Within RPA on RPBE's orbitals, for r²SCAN+rVV10's lowest face, Ga1 In1 O2 [R-3m, #166] is found to have a surface energy γ (RPA) of 0.66 J/m².
Within r²SCAN+rVV10, the (116) facet of Pd2 Si2 Y1 [I4/mmm, #139] is found to have an E_surf of 1.75 J/m².
Within r²SCAN+U, Mn1 O11 P4 [P21/c, #14] is found to have an atomic volume of 13.9 Å³ per atom. As measured, it has a volume of 13.73 Å³/atom (diffraction).
The (001) facet of monoclinic Sr2CaWO6 was studied in r²SCAN, where its E_surf equals 1.11 J/m².
Within r²SCAN, B4 Ba1 S7 [Pmn21, #31] is found to have a ρ_calc of 3.35 g/cc, an energy relative to competing phases of 15 meV per atom and an E_coh per atom of 4.82 eV/atom.
Within r²SCAN, the (11-3) facet of Hf1 N1 Zr4 [C2/c, #15] is found to have an electron work function of 3.31 eV.
Cs2 Sn1 Te4 Zn1 [I-42m, #121] was studied in an optimally tuned hybrid with spin-orbit coupling, where its theoretical bandgap equals 1.84 eV.
Within r²SCAN, the (100) facet of Al1 Ir1 V6 [Pm-3, #200] is found to have an E_surf of 2.74 J/m².